CaZn₂TeO₆ in R3, substitutional Al on the Zn site (Al_Zn) (site 1 of 2), on 1 of 8 sublattice sites by HSE → computed widest gap near the Fermi level 3.362 eV, computed gap between filled and empty levels 0.000 eV
ordered CoGa₀.₂Al₀.₈ in P4/mmm by r²SCAN (remark: without LO-TO splitting) → highest zone-center phonon frequency 427 cm⁻¹
MgHf₂C (magnesium hafnium carbide) in R-3m, (11-20) face, 8.1-Å-thick slab by TM → work function 3.43 eV
Sr2Cu in I4/mcm by r²SCAN → formation energy 0.06 eV per atom
InSn₂Te₃ (indium tin telluride) in P-3m1, (11-20) face, 6.6-Å-thick slab by HSE → computed band gap 0.00 eV
HfRuNiSi₂ (hafnium ruthenium nickel silicide) in I-4m2, (1 0 0) face, 3.8-Å-thick slab by r2SCAN+rVV10 → computed band gap 0.00 eV
intermetallic Zr₅InPb₃ in P6₃/mcm, substitutional Cd on the In site (Cd_In), on 1 of 4 sublattice sites by SOGGA → density of states within about 0.4 eV of the Fermi level 0.686 states/eV per atom
Na₂ReI₆ (sodium rhenium iodide) in P-31m by r2SCAN+rVV10 (remark: not the ground state) → net magnetic moment 0.33 μB per atom
intermetallic Nb₁₅Ru in Pm-3m by r²SCAN → density of states within about 0.4 eV of the Fermi level 1.194 states/eV per atom
HfNi₂As₂ (hafnium nickel arsenide) in P-3m1, (11-20) face, 5.9-Å-thick slab by HISS (remark: doubtful: it includes the strain energy of another functional's geometry) → surface energy 1.36 J/m²
CsRbTeF₆ in P3, neutral vacancy on the F sublattice (V_F) (4-fold site), 27-atom simulation cell by r²SCAN → net spin moment of the cell 1 μB, largest spin moment on one atom 0.233 μB
(11-20)-oriented ordered Ga₀.₇₅Al₀.₂₅As surface in P3m1, 4.0-Å-thick slab by SevenNet-0 (machine-learned potential) → surface energy 0.42 J/m²
Tl₂CuAsO₄ in P2₁, substitutional F on the O site (F_O) (site 1 of 4), x_F = 12.5% by LDA → computed widest gap near the Fermi level 1.583 eV, computed gap between filled and empty levels 0.000 eV
CdSe (cadmium selenide) in P4₂/mnm, (1 0 0) face, 11.1-Å-thick slab by HISS → electron affinity 4.19 eV [expt.: CdSe (P63mc): electron affinity 4.87 eV (photoemission ionisation energy minus band gap)]
RhPtNi2 in I-4m2, (100) surface, 3.6 Å film by GGA-PBEsol (remark: doubtful) → spin polarisation near the Fermi level -33.40 %
Ru₂O₅ (ruthenium oxide) in C2/c, substitutional Cl on the O site (Cl_O) (site 3 of 3), on 1 of 20 sublattice sites by HSE → substitution energy 1.79 eV